Simulation summary

HfZr5S6 in P-62m / DFT (r2SCAN) / ΔHf -1.57 eV per atom
SbTaO4 in Cmc2_1 / DFT-PBEsol / volume 13.7 Å³/atom [observed: SbTaO4 (Pnna): volume 13.37 Å³/atom (diffraction)]
KBe2F5 in C2, +1% strain applied along the [001] axis / DFT-PBEsol / strain energy per atom -0.028 meV/atom / uniaxial tensile stress (negative in compression) 0.197 GPa
InIrF6 in R-3 / N12-SX / calculated minimum direct band gap 3.583 eV